## cubic BaSnO₃ (space group Pm3̄m), P_Sn, 1 in every 8 substituted
HSE06 results
theoretical largest energy gap near the Fermi level: 1.957 eV
theoretical HOMO-LUMO gap: 0.000 eV
observed: undoped BaSnO3 (perovskite, Pm-3m): band gap 3.1 eV

## PtBr₂I₂ (space group P1̄)
r²SCAN+D3(BJ) results
theoretical largest energy gap near the Fermi level: 1.159 eV
theoretical HOMO-LUMO gap: 1.159 eV

## Ca2CrPO7 (space group Cm), neutral F interstitial, 33-atom cell
HSE06 results
remark: doubtful
theoretical largest energy gap near the Fermi level: 1.214 eV

## MgAl₄O₇ (space group C2/c), neutral Alᵢ, supercell of 48 atoms
PBEsol results
theoretical largest energy gap near the Fermi level: 1.702 eV
theoretical HOMO-LUMO gap: 0.424 eV

## AgBiW₂O₈ (space group I4̄), neutral Oᵢ, supercell of 24 atoms
HSE06 results
theoretical largest energy gap near the Fermi level: 2.762 eV
theoretical HOMO-LUMO gap: 0.921 eV

## Na₂NiPbO₄ (space group P2/m)
HSE06 results
theoretical largest energy gap near the Fermi level: 2.069 eV
theoretical HOMO-LUMO gap: 2.069 eV
largest atomic spin magnetic moment: 1.744 μB

## In₇GaSe₆S₂ (space group P1), neutral Gaᵢ, supercell of 32 atoms
r²SCAN+rVV10 results
theoretical largest energy gap near the Fermi level: 1.080 eV
theoretical HOMO-LUMO gap: 0.000 eV

## Mg₃BN₃ (space group P4/mmm), Hg_B, 1 in every 8 substituted
HISS results
remark: doubtful
theoretical largest energy gap near the Fermi level: 2.201 eV
total spin magnetic moment of the cell: 1 μB
largest atomic spin magnetic moment: 0.138 μB

## In₅P₃Sb₂ (space group C2)
DD-RSH-CAM results
theoretical largest energy gap near the Fermi level: 0.709 eV
theoretical HOMO-LUMO gap: 0.709 eV

## Cs₂HgSnTe₄ (space group I4̄2m), Au_Hg, 1 in every 4 substituted
DD-r²SCANH results
remark: doubtful
theoretical largest energy gap near the Fermi level: 0.668 eV
theoretical HOMO-LUMO gap: 0.668 eV

## As₂SSe₂ (space group P1̄), neutral S_As (next to 3 Se), supercell of 50 atoms
PBEsol+D3(BJ) results
theoretical largest energy gap near the Fermi level: 0.308 eV
theoretical HOMO-LUMO gap: 0.000 eV
observed: undoped As2SSe2 (amorphous): optical gap 1.62 eV (298 K, glass; edge at 15% transmission, 0.178 cm thick (absorption about 8 cm-1), optical transmission)

## RbK2IrH6 (space group Fm-3m), neutral Rb-on-K antisite, 30-atom cell
r2SCAN results
theoretical largest energy gap near the Fermi level: 3.746 eV
theoretical HOMO-LUMO gap: 3.746 eV

## SrPbHf2O6 (space group Amm2), N substituting for O (site 4 of 4), 1 in 18
r²SCAN0 results
remark: doubtful
theoretical largest energy gap near the Fermi level: 3.413 eV

## AuAlS2 (space group P42/m), neutral Au vacancy, 32-atom cell
PBE0 results
theoretical largest energy gap near the Fermi level: 3.734 eV
theoretical HOMO-LUMO gap: 0.751 eV
total spin magnetic moment of the cell: 1 μB
largest atomic spin magnetic moment: 0.284 μB

## BaH₅O₃Br (space group P4/nmm)
HSE06+D3(BJ) results
theoretical largest energy gap near the Fermi level: 6.323 eV
theoretical HOMO-LUMO gap: 6.323 eV

## Sc₂InGaN₄ (space group R3m)
B3PW91 results
theoretical largest energy gap near the Fermi level: 2.480 eV
theoretical HOMO-LUMO gap: 2.480 eV

## Mg₂AgF₅ (space group Cmcm)
HSE06 results
theoretical largest energy gap near the Fermi level: 4.328 eV
theoretical HOMO-LUMO gap: 4.328 eV

## Cd₄HgZnS₆ (space group P3m1), neutral Va_Cd (site 4 of 4), supercell of 36 atoms
r2SCAN results
remark: doubtful: the moment doesn't fit the electron count, so bands are partly filled on this k-mesh
theoretical largest energy gap near the Fermi level: 1.134 eV
theoretical HOMO-LUMO gap: 0.000 eV

## CaMoO₄ (space group I4₁/amd), Nb_Mo, 1 in every 6 substituted
HSE06 results
theoretical largest energy gap near the Fermi level: 4.358 eV
theoretical HOMO-LUMO gap: 0.683 eV
total spin magnetic moment of the cell: 1 μB
largest atomic spin magnetic moment: 0.254 μB
observed: undoped CaMoO4 (tetragonal scheelite, I41/a): band gap 4.5 eV (single crystal, optical absorption)

## Y₂Sc₃In₃N₈ (space group Cmm2), neutral Va_Sc (site 1 of 2), supercell of 32 atoms
HSE06 results
theoretical largest energy gap near the Fermi level: 1.586 eV
theoretical HOMO-LUMO gap: 0.000 eV
total spin magnetic moment of the cell: 3 μB
largest atomic spin magnetic moment: 0.450 μB

## CdZn2Te3 (space group C2221), B substituting for Zn (site 2 of 2), 1 in 8
LDA results
theoretical largest energy gap near the Fermi level: 0.691 eV
theoretical HOMO-LUMO gap: 0.000 eV

## AgCd₂AlSe₄ (space group I4̄2m)
LDA results
theoretical largest energy gap near the Fermi level: 0.575 eV
theoretical HOMO-LUMO gap: 0.575 eV

## Li3CuCl4 (space group R3m), neutral Cl vacancy (site 3 of 4), 32-atom cell
HSE06 results
remark: doubtful
theoretical largest energy gap near the Fermi level: 1.522 eV

## K₂CuP (space group Cmcm), neutral Va_Cu, supercell of 32 atoms
DD-RSH-CAM results
theoretical largest energy gap near the Fermi level: 0.826 eV
theoretical HOMO-LUMO gap: 0.366 eV
total spin magnetic moment of the cell: 1 μB
largest atomic spin magnetic moment: 0.204 μB